r²SCAN+rVV10 run on cubic erbium yttrium sulfide Er₆YS₈ (Fm-3m) (remark: 4f moments left out) finished: magnetic moment per atom = 0.0 μB/atom
r2SCAN run on monoclinic hafnium tungsten oxide HfW₂O₈ (C2/c) finished: maximum directional lattice thermal conductivity at 300 K from the Boltzmann transport equation with r2SCAN = 2.70 W/m·K
DD-RSH-CAM with spin-orbit coupling run on triclinic yttrium molybdenum nitride YMoN₂ (P-1) finished: calculated minimum direct energy gap less the fundamental gap with the dielectric-dependent range-separated hybrid DD-RSH-CAM = 0.27 eV
G0W0 from r²SCAN, with spin-orbit coupling where it matters, at 300 K run on tetragonal Ga4 Sb2 Se1 Sn1 (I-42m) finished: m*_DOS (electrons, G0W0) = 0.05 m₀
r2SCAN run on face-centered cubic Sr, (110) face finished: work function Φ = 2.6 eV [measured: Sr (Fm-3m): work function = 2.59 eV (experimental value quoted from Michaelson's 1977 compilation)]
r2SCAN run on tetragonal copper magnesium gallium telluride CuMg₂GaTe₄ (I-42m) finished: average volume per atom = 30 Å³ per atom
r2SCAN run on hexagonal lanthanum fluoride LaF₃ (P6₃/mmc) finished: magnetic moment per atom = 0.0 μB/atom
HSE06 run on tetragonal silver zinc indium sulfide AgZn₂InS₄ (I-4) finished: calculated smallest direct band-gap energy Eg,dir = 2.11 eV
r²SCAN+rVV10 run on ZnAlON (Pca21) finished: formation energy from the elements = -1.7 eV/atom
r2SCAN run on monoclinic Li1 S3 Sb1 Sr1 (P2₁/c) finished: κph,a (300 K, r2SCAN BTE) = 1.59 W/m·K, κ_lat,b (300 K, BTE, r2SCAN) = 1.27 W/m·K, c-axis κ_lat at 300 K from first-principles Boltzmann transport (r²SCAN) = 1.23 W/m·K, thermal-conductivity-weighted median phonon mean free path at 300 K from r2SCAN BTE calculations = 17.4 nm, Tr(κL)/3 of the isotopically pure material at 300 K (BTE, r2SCAN functional) = 1.37 W/m·K, 4ph scattering rate Γ_4ph normalised by the total rate for heat-carrying modes at 300 K (BTE with r2SCAN force constants) = 6.4 %
r2SCAN run on rhombohedral gallium aluminum oxide GaAlO₃ (R-3) finished: mass density = 5.30 g/cm3, energy above the lowest-energy combination of other phases = 13 meV per atom, E_coh = 5.68 eV/atom
G0W0 from r²SCAN run on hexagonal niobium aluminum boride Nb₂AlB₆ (P6/mmm) finished: inelastic lifetime τ of 2 eV electrons in the G0W0 approximation = 10.0 fs, electron inelastic mean free path λ at 2 eV in the G0W0 approximation = 5.3 nm, electron inelastic mean free path λ at 5 eV in the G0W0 approximation = 1.3 nm, hot-hole lifetime at 2 eV (G0W0) = 12.7 fs, inelastic mean free path (IMFP) of 2 eV holes from G₀W₀ = 8.8 nm
r²SCANh run on rhombohedral magnesium zirconium oxide MgZrO₃ (R-3) finished: calculated smallest direct band-gap energy Eg,dir = 6.05 eV, calculated energy gap including spin-orbit interaction = 6.03 eV, mass density = 4.71 g/cm3, energy above the lowest-energy combination of other phases = 75 meV per atom
r2SCAN run on L11 PdPt (R-3m) (remark: the magnetic order is undecided) finished: maximum on-site magnetic moment = 0.40 μ_B, saturation magnetisation μ_0M_s = 0.28 T, magnitude of the spin polarisation P at the Fermi energy = 29 %, magnetic energy difference ΔE = E_other − EFM (lowest-energy other order) = 3 meV per magnetic atom
PBEsol run on orthorhombic intermetallic Li₆Au (Cmcm) finished: average volume per atom = 18 Å³ per atom
r2SCAN run on wurtzite TlAs, (11-20) face finished: surface energy γ = 0.3 J m⁻²